Calculated properties

When ReLi3O5 (space group P-1, triclinic) is calculated with r²SCAN, averaged at 300 K, the ⟨mh*⟩ is 5.47 m_e.
When defect chalcopyrite Al2HgS4 is calculated with r²SCAN, averaged at 300 K, the ⟨mh*⟩ is 2.33 m_e.
When GaSeBr (space group Pmn21) is calculated with a calculation of effective masses (r²SCAN on HSE06+D3's structure, without spin-orbit coupling), the ⟨mh*⟩ is 1.17 m_e, the conduction-band density of states effective mass is 0.31 m_e, the lightest principal electron mass is 0.21 m_e, the largest principal value of the conduction-band effective mass tensor is 0.44 m_e, the CB to CB+1 separation ΔE at the CBM k-point is 0.63 eV and the valence-band DOS effective mass is 2.44 m_e.
We ran r²SCAN+rVV10, averaged at 300 K on GaAg2Se2I (space group I-4m2, tetragonal) and found that its ⟨mh*⟩ is 0.73 m_e.
When SnCaN2 (space group R-3m, rhombohedral) is calculated with r²SCAN, averaged at 300 K, the ⟨mh*⟩ is 0.79 m_e.
We ran a calculation of effective masses (r²SCAN on HSE06's structure, without spin-orbit coupling) on ZnLuKSe3 (space group Cmcm, orthorhombic) and found that its ⟨mh*⟩ is 0.66 m_e, its conduction-band density of states effective mass is 0.49 m_e, its lightest principal electron mass is 0.25 m_e, its largest principal value of the conduction-band effective mass tensor is 0.83 m_e, its CB to CB+1 separation ΔE at the CBM k-point is 0.51 eV and its valence-band DOS effective mass is 1.19 m_e.
When CaPbS2 (space group I41/amd) is calculated with r²SCAN, averaged at 300 K, the ⟨mh*⟩ is 0.28 m_e.
When Ga2Ca3As4 (space group C2/c, monoclinic) is calculated with r²SCAN+rVV10, averaged at 300 K, the ⟨mh*⟩ is 0.29 m_e.
When SnSe (space group P213, cubic) is calculated with r²SCAN, averaged at 300 K, the ⟨mh*⟩ is 0.24 m_e. Experimentally, SnSe (Pnma) has a hole mass of 0.35 m_e (photoemission).
When InTeBr (space group Pnnm, orthorhombic) is calculated with r²SCAN+rVV10, averaged at 300 K, the ⟨mh*⟩ is 1.08 m_e.
We ran r²SCAN, averaged at 300 K on Li4GeO4 (space group Cmcm, orthorhombic) and found that its ⟨mh*⟩ is 3.37 m_e.
When In2O5C (space group Cm, monoclinic) is calculated with a calculation of effective masses (r²SCAN on HSE06's structure, without spin-orbit coupling), the ⟨mh*⟩ is 2.58 m_e, the conduction-band density of states effective mass is 0.37 m_e, the lightest principal electron mass is 0.33 m_e, the largest principal value of the conduction-band effective mass tensor is 0.44 m_e, the CB to CB+1 separation ΔE at the CBM k-point is 3.35 eV and the valence-band DOS effective mass is 2.88 m_e.